Computed values

Calculations on a neutral vacant Se site (site 1 of 3) in nevskite (bismuth monoselenide) (36-atom cell, Se-rich growth conditions) with SevenNet-0+D3(BJ) (machine-learned potential) yield a defect formation energy of 1.7 eV.

Calculations on an ultrathin sheet of CdCl2-type nickel dichloride (2 layers thick) with r2SCAN0 yield a largest spin moment on one atom of 1.724 μB.

Calculations on α-molybdenum(III) chloride with PBEsol yield a net moment of 0.3 μB/atom.

With PW91, we obtain for HfO4V [Pc, no. 7] a largest spin moment on one atom of 0.992 μB.

With LDA+U, we obtain for the (100) face of BiCuOSe [P4/nmm, no. 129] (slab thickness = 3.9 Å) a computed smallest direct gap of 0.812 eV.

With r2SCAN, we obtain for the (100) face of ordered Ge0.5Si0.5O2 [P-421m, no. 113] (slab thickness = 8.6 Å) an electron affinity of 5.2 eV.

Calculations on an ultrathin sheet of ordered InSe0.5S0.5 [P63mc, no. 186] (3 layers thick) with PBE+D3(BJ) yield a computed band gap of 0.9 eV.

Calculations on a Ta substitutional on Zr in CHf2N3Zr2 [R-3m, no. 166] (site fraction 1/8) with r2SCAN yield a density of states within about 0.4 eV of the Fermi level of 0.266 states/eV per atom.

Calculations on the (0001) face of hcp cobalt metal (slab thickness = 10.1 Å) with r2SCAN yield a net moment of 1.8 μB/atom.

With r2SCAN, we obtain for CGeSi5Sn [Cm, no. 8] an energy of formation of 0.3 eV/atom.

Calculations on an ultrathin sheet of germanium monophosphide [C2/m, no. 12] (2 layers thick) with PBE+D3 yield an ionization energy of 5.1 eV.

With PBE+D3(BJ), we obtain for HfS6Sn2 [R-3, no. 148] a lattice constant a of 6.334 Å, a lattice constant c of 17.51 Å, a density of 4.981 g/cm³, a mean distance to the nearest neighbour of 2.570 Å and a mean spacing of the layers of 5.836 Å.

With PBE+D3(BJ), we obtain for a sheet of VPt2Se6 [C2/m] (2 layers) (remark: doubtful: the cells may differ in a second way, such as a distortion that only some of them made, so their differences needn't come from the stated change) a largest spin moment on one atom of 1.191 μB.

With PBE, we obtain for Zr substituting for Y in gamma-Y2Si2O7 [P21/c] (25% Zr) a net spin moment of the cell of 1 μB and a largest spin moment on one atom of 0.381 μB.

Calculations on the (11-20) face of ordered HgSe0.5Te0.5 [R3m, no. 160] (slab thickness = 9.1 Å) with r2SCAN+rVV10 yield an ionization energy of 5.3 eV.

With HSE06@PBE, we obtain for an ultrathin sheet of B2CSe [R3m, no. 160] (2 layers thick) (remark: doubtful) an electron affinity of 3.2 eV.

Calculations on the (100) surface of Ti2SeS [Imm2] (5.0 Å film) with PBE yield a computed band gap of 0.0 eV.

As measured, SiO2 (P3121) has a volume of 12.58 Å³/atom (diffraction). With rigid-ion Morse (force field), we obtain for quartz (silicon dioxide) [P3121, no. 152] a volume of 13 Å³/atom.

Experiment gives GeO2 (P42/mnm) a volume of 9.26 Å³/atom (diffraction). Calculations on beta-quartz germanium oxide with MACE-MPA-0 (machine-learned potential) yield a volume of 17 Å³/atom.

With LDA, we obtain for Co3Ge2SiTi3 [P3, no. 143] a density of states within about 0.4 eV of the Fermi level of 0.763 states/eV per atom.

Calculations on an ultrathin sheet of ordered Hf0.5Zr0.5Se3 [Pm, no. 6] (2 layers thick) with PBE+D3(BJ) yield a mean distance to the nearest neighbour of 2.575 Å, a height between the outermost atoms of 15.51 Å and a mean spacing of the layers of 9.244 Å.

With PBEsol, we obtain for Mn substituting for Co in fluorite-type CoSi2 [Fm-3m] (1 in 8) a lattice constant a of 5.325 Å, a mean distance from the doped site to its 8 nearest neighbours of 2.327 Å and a change in volume per atom of 1.067 %.

With PET-OMat-S (machine-learned potential), we obtain for an As substitutional on Te in tin ditelluride [Pa-3, no. 205] (site fraction 1/16) a substitution energy of 0.4 eV.

Experiment gives Ag2AsKO4 (I-42m) a volume of 15.42 Å³/atom (293 K, diffraction). With r2SCAN, we obtain for Ag2AsKO4 [I-42m, no. 121] a volume of 15 Å³/atom.

With r2SCAN, we obtain for a Ti substitutional on Nb in C3NbTaV [P3m1, no. 156] (site fraction 1/4) a lattice constant a of 3.103 Å, a lattice constant c of 7.491 Å, a mean distance from the doped site to its 6 nearest neighbours of 2.192 Å and a change in volume per atom of -0.750 %.

With PBE, we obtain for the (001) face of CoNiSi2 [P21, no. 4] (slab thickness = 13.4 Å) a work function of 4.7 eV.

Measurements on bulk AlP (F-43m) find a band gap of 2.43 eV. Calculations on the (110) face of zinc blende aluminium phosphide [F-43m, no. 216] (slab thickness = 5.8 Å) with PBE0@PBE yield a computed band gap of 1.8 eV.

As measured, Sc2S3 (Fddd) has a band gap of 2.8 eV. Calculations on scandium sesquisulfide [C2/m, no. 12] with PBEsol yield a computed widest gap near the Fermi level of 0.743 eV and a computed gap between filled and empty levels of 0.743 eV.

With rVV10, we obtain for neutral antisite W on the Se sublattice (site 2 of 4) in NbSe8W3 [P-6m2, no. 187] (vs. pure elements, 36 atoms/cell) a defect formation energy of 5.2 eV.

With MACE-MPA-0 (machine-learned potential), we obtain for CoOPtSe [R3m, no. 160] (remark: doubtful: it relaxed to a cell whose proportions differ from the given one's by over 8%) a lowest optical phonon at the zone centre (negative if imaginary) of 77.09 cm⁻¹.

Calculations on a N substitutional on C (site 2 of 6) in C6Si5Sn [P3m1, no. 156] (site fraction 1/24) with r2SCAN yield a computed widest gap near the Fermi level of 0.758 eV and a computed gap between filled and empty levels of 0.000 eV.

Calculations on the (10-11) face of CaAl2Si2-type As2BaCd2 (slab thickness = 13.9 Å) with HSE06@PBE yield an ionization energy of 4.6 eV.